We ran r2SCAN on Be4Pr3Si4 (Immm, orthorhombic) and found that its density is 4.88 g/cm³, its formation energy ΔEcp relative to the most competing phases is 56 meV per atom and its DOS at EF is 0.25 per eV per atom.

When the (120) zinc(II) fluoride surface (Pbcn, orthorhombic) is calculated with r2SCAN, the E_surf is 0.7 J/m2.

When ZrKF5 (P-1, triclinic) is calculated with PBE0, the electronic part of the relative permittivity (εel) is 2.24, the lowest zone-centre optical mode frequency is 43 1/cm and the maximum phonon frequency ω_max at Γ (with NAC) is 635 1/cm.

When D022 Ga3Nb is calculated with r2SCAN, the mean atomic volume is 16 A^3/atom. Measurements on it find a volume of 15.69 Å³/atom (diffraction).

We ran r2SCAN on the (011) Sc6TeSe2 surface (P21/c, monoclinic) and found that its E_surf is 0.8 J/m2.

When MnRb3F7 (P4/mbm, tetragonal) is calculated with HSE06 (remark: the magnetic order is undecided), the maximum local moment m_max is 2.51 μ_B, the saturation magnetization is 0.18 T and the magnetic energy difference ΔE = E_other − EFM (lowest-energy other order) is 0.0 meV per magnetic atom.

We ran anisotropic Eliashberg theory in r2SCAN on TiMg2N2 (P-3m1, trigonal) and found that its superconducting transition temperature from anisotropic Eliashberg theory in r2SCAN, including any correction for spin-orbit coupling is 0.6 K.

When In3Y7N2 (Cmmm, orthorhombic) is calculated with r2SCAN, harmonic, the highest frequency in the r²SCAN phonon dispersion is 499 1/cm, the lowest wavenumber of the cell-doubling phonons calculated with r2SCAN (negative if imaginary) is 28 1/cm, the upper bound over lower bound of the lowest forbidden phonon frequency range (DFT-r2SCAN, 1 if there is none) is 1.3 and the volumetric lattice heat capacity CV/V at 298 K from r2SCAN harmonic phonons is 1.656 MJ/(m³·K).

We ran HSE06+D3 on tetragonal BiOBr (P4/nmm) and found that its calculated direct band gap is 3.30 eV, its calculated SOC-corrected band gap is 2.67 eV, its density is 8.45 g/cm³ and its formation energy ΔEcp relative to the most competing phases is -94 meV per atom. Measurements on it find a smallest direct gap of 3.0 eV (293 K, optical absorption), a band gap of 2.75 eV and a density of 8.08 g/cm³ (tetragonal, 298 K).

We ran PBEsol on AlV2B6 (P6/mmm, hexagonal) and found that its mean atomic volume is 8 A^3/atom.

We ran r2SCAN on Pd6AgTbO8 (Pm-3, cubic) (remark: 4f moments left out) and found that its total magnetic moment per atom is 0.0 μ_B/atom.

When SrNiIn4 (Cmcm) is calculated with r2SCAN, the λep⟨(ħω)²⟩ is 49.3 meV² and the Allen-Dynes logarithmic average frequency ωln (r2SCAN, any SOC correction included) is 9.9 meV.